First-principles data

| Formula | Symmetry | System | Theory | Remark | Computed E_gap [eV] | experiment |
|---|---|---|---|---|---|---|
| In3AgSn | Cm, No. 8 | - | DFT (LDA) | - | 0.00 | - |
| La2YAl3O9 | Cmmm, No. 65 | - | PBE0@PBE | - | 5.65 | - |
| Sr2HfPbO6 | Pmm2, No. 25 | - | SCAN | - | 1.24 | - |
| full-Heusler Co2FeGa | - | - | DFT (r2SCAN) | - | 0.00 | band gap = 0 eV (metallic, no gap) |
| MgZnO2 | R3m | - | DFT (LDA) | - | 1.75 | Mg0.5Zn0.5O (alloy): band gap = 4.5 eV (film, metastable solid solution) |
| BaCaZr2O6 | Cmmm, No. 65 | - | HSEsol | - | 4.60 | - |
| Mg2GeSiO6 | Cc | -2.4% biaxial strain in the (010) plane | HSE06@PBE | - | 5.34 | - |
| Ga2S3 | R-3c, No. 167 | +2.4% biaxial strain parallel to (0001) | hybrid DFT (HSE06) | doubtful: the step to a band edge, which was taken from another method's bands, may not hold here | 1.00 | unstrained Ga2S3 (α): band gap = 3.42 eV (77 K, transmission and reflectivity) |
| cubic BaTiO3 | Pm-3m | +0.8% biaxial strain in the (001) plane | RPBE | - | 1.74 | unstrained BaTiO3 (Pm-3m): band gap = 3.41 eV (thermal gap from high-temperature equilibrium conductivity (above 600 C), conductivity minimum vs PO2) |
| rhombohedral Bi | - | - | optB88-vdW | - | 0.00 | smallest direct gap = 0.01 eV (0 K, L-point gap of a semimetal, indirect band overlap) |
| Pt3NiSi4 | Pm, No. 6 | - | rSCAN | - | 0.00 | - |
| Mn4Ni3Pd | Im-3m | at 4 GPa | DFT-PBEsol | - | 0.00 | - |
| Ga4AlAs5 | I-4, No. 82 | -0.8% biaxial strain parallel to (001) | DFT-PBEsol | - | 0.73 | Al0.2Ga0.8As (alloy, F-43m): band gap = 1.7 eV (film, host layers of quantum well solar cell) |
| Bi3TiAl2O9 | P4/mmm, No. 123 | at a pressure of 12 GPa | DFT-PBEsol | - | 0.00 | - |
| GeBr4 | P-43m, No. 215 | +3% biaxial strain parallel to (001) | HSE06@PBE | - | 3.62 | - |
| LiCuVO4 | Imma, No. 74 | -1.5% biaxial strain parallel to (010) | DFT (LDA) | doubtful: the cell isn't fully relaxed | 0.00 | LiCuVO4 (Imma): optical gap = 2.15 eV (single crystal, along b, ellipsometry on cooling) |
| NaLiAsPN4 | I-4, No. 82 | - | DFT (LDA) | - | 3.94 | - |
| K2PdC2 | P-3m1, No. 164 | +2.4% [0001] uniaxial strain | hybrid DFT (HSE06) | - | 2.42 | K2PdC2 (P-3m1): optical gap = 2.55 eV (at the absorption edge's inflection point, at an unstated temperature, by diffuse reflectance, on a powder) |
| WSbBr | P-6m2, No. 187 | - | PBE+D3(BJ) | - | 0.00 | - |
| HgMnS2 | Cm | -1.6% biaxial strain in the (001) plane | RPBE | - | 0.89 | - |
| HfSnSi2O8 | I-4m2, No. 119 | - | DFT-PBEsol | - | 2.53 | - |
| Sc2RuFeO6 | R3, No. 146 | - | revTPSS | - | 0.00 | - |
| Co3PdB2 | Fmm2, No. 42 | ferromagnetic (100) planes stacked antiferromagnetically | DFT-PBE | - | 0.00 | - |
| ScNbO4 | P-4m2 | on the lattice of AlNbO4 | TASK | - | 2.60 | ScNbO4 (P2/c): optical gap = 4.8 eV (from a fit with excitons, not a Tauc plot, at room temperature, by diffuse reflectance, on a powder) |
| zinc-blende AlP | F-43m | - | GW (G₀W₀@PBE) | - | 2.40 | band gap = 2.45 eV (300 K, indirect) |
| CaCd2P2 | P-3m1, No. 164 | +2% biaxial strain parallel to (0001) | GLLB-SC | - | 1.46 | unstrained CaCd2P2 (P-3m1): band gap = 1.58 eV (powder, photoluminescence) |
| Al2AsSb | P-4m2 | -1% biaxial strain in the (001) plane | GW (G₀W₀@PBE) | - | 1.15 | - |
| CdSbSnI | Pmmn, No. 59 | at a pressure of 1 GPa | DFT (LDA) | - | 0.00 | - |
| NbW2Mo2Si10 | Fmmm, No. 69 | -0.8% biaxial strain parallel to (100) | DFT-PBE | - | 0.00 | - |
| YPt3 | Pm-3m | on the lattice of ScPt3 | rSCAN | - | 0.00 | - |
| calcite-type InBO3 | - | - | DFT (r2SCAN) | - | 3.58 | band gap = 5.3 eV (calcite type, powder) |
| paraelectric LiNbO3 | R-3c, No. 167 | -1% biaxial strain parallel to (11-20) | DFT-PBEsol | - | 2.57 | unstrained LiNbO3 (R3c): optical gap = 3.81 eV (optical absorption) |